Computed values

Q: What does PBEsol give for monoclinic ordered PtGe0.5Si0.5 (#11)?
A: The D(E) averaged from about 0.2 eV below to about 0.2 eV above E_F is 0.244 states/eV per atom.

Task: estimate the PBEsol result for cubic ordered Mo0.875W0.125 (#229) (-1% uniaxial strain along [001]) (remark: doubtful).
Answer: D(E) averaged from about 0.2 eV below to about 0.2 eV above E_F 0.553 states/eV per atom

Task: estimate the PBEsol result for orthorhombic intermetallic CaZn2 (#74).
Answer: D(E) averaged from about 0.2 eV below to about 0.2 eV above E_F 0.525 states/eV per atom and m.p. 971.9 K
Experiment gives it a melting point of 977 K.

Task: estimate the revTPSS result for monoclinic intermetallic RuRh (#5).
Answer: D(E) averaged from about 0.2 eV below to about 0.2 eV above E_F 0.956 states/eV per atom

Q: What does r2SCAN give for alpha-diplatinum silicide?
A: The D(E) averaged from about 0.2 eV below to about 0.2 eV above E_F is 0.234 states/eV per atom and the average electron speed at the Fermi level is 11.17 10⁵ m/s.

Task: estimate the r2SCAN result for BaAu2 (P6/mmm) (remark: doubtful).
Answer: D(E) averaged from about 0.2 eV below to about 0.2 eV above E_F 0.277 states/eV per atom and average electron speed at the Fermi level 7.588 10⁵ m/s

Task: estimate the PBE result for monoclinic titanium vanadium tungsten germanide (TiVWGe6) (#3) (-1.2% uniaxial strain along [010]).
Answer: D(E) averaged from about 0.2 eV below to about 0.2 eV above E_F 0.459 states/eV per atom, strain energy 2.501 meV/atom and uniaxial stress (tension positive) -4.147 GPa

Task: estimate the RPBE result for trigonal intermetallic Co5Cu (#164) (+1.6% biaxial strain in the (0001) plane).
Answer: D(E) averaged from about 0.2 eV below to about 0.2 eV above E_F 1.056 states/eV per atom, spin polarisation near the Fermi level -69.91 % and maximum spin magnetic moment on a single atom 1.759 μB

Task: estimate the PBEsol result for monoclinic Pd2Ni2GeSi3 (#6) (+1% biaxial strain in the (001) plane).
Answer: D(E) averaged from about 0.2 eV below to about 0.2 eV above E_F 0.316 states/eV per atom, strain energy 1.963 meV/atom and average in-plane normal stress (+ tensile, − compressive) 2.355 GPa

Task: estimate the RPBE result for tetragonal lanthanum iron silicide (LaFe2Si2) (#139).
Answer: D(E) averaged from about 0.2 eV below to about 0.2 eV above E_F 0.716 states/eV per atom

Task: estimate the WC result for PdH (Fm-3m) (+1.6% biaxial strain in the (001) plane).
Answer: D(E) averaged from about 0.2 eV below to about 0.2 eV above E_F 0.237 states/eV per atom, average electron speed at the Fermi level 7.647 10⁵ m/s, strain energy 1.605 meV/atom and average in-plane normal stress (+ tensile, − compressive) 1.744 GPa

Task: estimate the AM05 result for rhombohedral ordered Cd0.5Hg0.5S (#166).
Answer: D(E) averaged from about 0.2 eV below to about 0.2 eV above E_F 0.285 states/eV per atom and average electron speed at the Fermi level 4.085 10⁵ m/s

Task: estimate the LDA result for NbPBr (P3m1).
Answer: D(E) averaged from about 0.2 eV below to about 0.2 eV above E_F 0.837 states/eV per atom

Q: What does r2SCAN give for hexagonal SnSSe (#187)?
A: The D(E) averaged from about 0.2 eV below to about 0.2 eV above E_F is 0.363 states/eV per atom.

Q: What does LDA give for orthorhombic ordered NiGe0.5Si0.5 (#26) (+1.5% shear strain between [001] and [010])?
A: The D(E) averaged from about 0.2 eV below to about 0.2 eV above E_F is 0.269 states/eV per atom, the strain energy is 1.193 meV/atom and the shearing stress is 2.067 GPa.

Task: estimate the PBE result for a 2D sheet of NbMoSe2Te2 (-3% biaxial strain in its plane).
Answer: D(E) averaged from about 0.2 eV below to about 0.2 eV above E_F 0.466 states/eV per atom, strain energy 15.23 meV/atom and average in-plane stress σ_2D (+ tensile, − compressive) -2.421 N/m